Calculations on cubic perovskite CoCaO$_{3}$ (at p = 4 GPa) with PBEsol yield an average DOS within approximately ±0.2 eV of the Fermi level of 0.658 states/eV per atom, a spin polarization P close to the Fermi level of -76.77 % and a largest atomic spin magnetic moment of 1.756 μ_B.
Calculations on trigonal WVN$_{2}$ (space group P$\bar{3}$m1) with PBEsol yield a θ$_{D}$ from the mean sound velocity of 716.9 K.
With r2SCAN, we obtain for cubic SnAgLi$_{2}$ (space group F$\bar{4}$3m) a mean atomic volume of 18 Å³/atom. As measured, it has a volume of 17.58 Å³/atom (diffraction).
With MACE-MPA-0 (machine-learned potential), we obtain for rhombohedral Co$_{9}$WTa$_{2}$ (space group R3m) a G$_{VRH}$ of 114.1 GPa, a Young's modulus (Voigt–Reuss–Hill average) of 295.9 GPa, an elastic constant C$_{11}$ of 414.8 GPa, an elastic constant C$_{12}$ of 174.2 GPa, an elastic constant C$_{13}$ of 145.7 GPa and an elastic constant C$_{33}$ of 422.4 GPa.
With PBEsol, we obtain for Cs3ZnCl5 (space group I4/mcm) (+0.5% uniaxial strain along [100]) a mean atomic volume of 33 Å³/atom. As measured, unstrained Cs3ZnCl5 (I4/mcm) has a volume of 34.39 Å³/atom (292 K, diffraction).
Calculations on rhombohedral ordered Si$_{0.5}$Ge$_{0.25}$Sn$_{0.25}$ (space group R3m) (+1.6% uniaxial strain parallel to [1$\bar{1}$00]) with HSE06 yield a calculated minimum direct band gap of 0.323 eV.
Calculations on Ga2AlSb3 (space group I-4m2) (+2.25% shear strain between [110] and [001]) with PBE yield a mean distance to the closest neighbouring atom of 2.684 Å, a minimum distance from Sb to its nearest neighbors of 2.681 Å and a distance from antimony to the furthest atom in its first coordination sphere of 2.704 Å.
Calculations on a 2D slab of CdSeMoO$_{6}$ with PBEsol yield a calculated minimum direct band gap of 3.475 eV.
Calculations on trigonal Al$_{2}$In$_{2}$N$_{3}$Sb (space group P3m1) ((0001) in-plane biaxial strain of -2%) with r2SCAN+D3(BJ) yield an average DOS within approximately ±0.2 eV of the Fermi level of 0.114 states/eV per atom, an elastic strain energy of 12.69 meV atom⁻¹ and an average in-plane stress (σ$_{xx}$ + σ$_{yy}$)/2 (tensile > 0) of -6.306 GPa.
With PBE, we obtain for triclinic SnAgF$_{6}$ (space group P$\bar{1}$) an average DOS within approximately ±0.2 eV of the Fermi level of 0.599 states/eV per atom.
Calculations on monoclinic SnNa$_{4}$O$_{3}$ (space group Cc) ((100) in-plane biaxial strain of -2.4%) with r2SCAN yield a distance from tin to the furthest atom in its first coordination sphere of 2.035 Å and a strain along the (100) plane normal of 1.499 %.
Calculations on cubic yttrium fluoride (YF$_{3}$) (space group Pm$\bar{3}$m) with PBE0 yield a calculated minimum direct band gap of 10.40 eV.
Calculations on orthorhombic copper silver selenide (AgCuSe) (space group Cmcm) (+5.4% shear, axes [001] and [100]) with MACE-MPA-0+D3(BJ) (machine-learned potential) yield an elastic strain energy of 3.234 meV atom⁻¹ and a shearing stress of 1.020 GPa.
With revPBE, we obtain for tetragonal Ti$_{3}$SrBa$_{2}$O$_{9}$ (space group P4mm) ((001) in-plane biaxial strain of -2.4%) a direction-averaged hole mass m$_{h}$ (harmonic mean) of 1.553 m_e, an elastic strain energy of 9.886 meV atom⁻¹ and an average in-plane stress (σ$_{xx}$ + σ$_{yy}$)/2 (tensile > 0) of -4.315 GPa.
Calculations on a 2D slab of SnGeBi$_{4}$Se$_{8}$ (ε$_{biax}$ = +0.5% in plane) with r2SCAN (remark: doubtful) yield an ionization energy of 5.9 eV.
With PBE, we obtain for triclinic HfGeZr$_{2}$O$_{8}$ (space group P1) (+0.75% uniaxial strain parallel to [100]) an elastic strain energy of 0.369 meV atom⁻¹ and an axial stress under uniaxial loading (tensile positive) of 1.529 GPa.
Calculations on tetragonal Al$_{6}$TaTi (space group P4/mmm) with PBE yield a mean atomic volume of 16 Å³/atom.
With PBE, we obtain for monoclinic MnEr$_{4}$S$_{7}$ (space group Cm) a mean atomic volume of 21 Å³/atom.
Calculations on Li11Gd2Pb5 (space group P-3m1) with PBE+U yield a magnetic moment of 0.8 μB per atom.
With PBEsol, we obtain for trigonal Cr$_{2}$NaK$_{3}$O$_{8}$ (space group P$\bar{3}$m1) ((10$\bar{1}$0) in-plane biaxial strain of -2%) (remark: doubtful) a direction-averaged hole mass m$_{h}$ (harmonic mean) of 3.478 m_e.
With PBEsol, we obtain for YAlSe3 (space group Imma) a calculated band gap E$_{g}$ of 0.6 eV.
With r2SCAN, we obtain for trigonal ordered ZnSe$_{0.5}$Te$_{0.5}$ (space group P3m1) a direction-averaged hole mass m$_{h}$ (harmonic mean) of 0.268 m_e.
With PET-MAD-S 1.6 (machine-learned potential), we obtain for rhombohedral HfCd$_{2}$GeO$_{6}$ (space group R3) a mean atomic volume of 12 Å³/atom.
Calculations on cubic ordered Sn$_{0.125}$Ge$_{0.875}$ (space group P$\bar{4}$3m) with PBE yield a mean atomic volume of 25 Å³/atom.
Calculations on cubic perovskite lanthanum aluminate with PBE+D3(BJ) (remark: doubtful) yield a direction-averaged hole mass m$_{h}$ (harmonic mean) of 0.852 m_e.
With r2SCAN, we obtain for trigonal WTa$_{3}$C$_{2}$ (space group P$\bar{3}$m1) (P$\bar{3}$m1 ordered phase, 12% dissimilar pairs) an enthalpy of formation of -0.5 eV per atom.
With BLYP, we obtain for orthorhombic SnNiMn$_{5}$Ge (space group Amm2) a magnetic moment of 1.1 μB per atom.
Calculations on Rb2S3 (space group Cmc21) (-1% biaxial strain in the (100) plane) with PBE yield an electron effective mass m* of 0.65 m_e.
With r2SCAN, we obtain for orthorhombic NbPb$_{2}$ScO$_{6}$ (space group Pmm2) (-0.8% uniaxial strain parallel to [010]) (remark: doubtful) a direction-averaged hole mass m$_{h}$ (harmonic mean) of 0.589 m_e.
Calculations on tetragonal scandium niobate (ScNbO$_{4}$) (space group I$\bar{4}$m2) with PBE (remark: doubtful) yield an electron effective mass m* of 0.48 m_e.
Calculations on beta-quartz germanium dioxide (at p = 3 GPa) with PBE yield a mean atomic volume of 16 Å³/atom. In experiments on GeO2 (P42/mnm) at ambient pressure, the volume is 9.22 Å³/atom (diffraction).
With CHGNet 0.3.0 (machine-learned potential), we obtain for cubic WFeBa$_{2}$O$_{6}$ (space group Fm$\bar{3}$m) ((001) in-plane biaxial strain of +2%) a mean atomic volume of 14 Å³/atom. As measured, unstrained WFeBa2O6 (Fm-3m) has a volume of 13.46 Å³/atom (diffraction).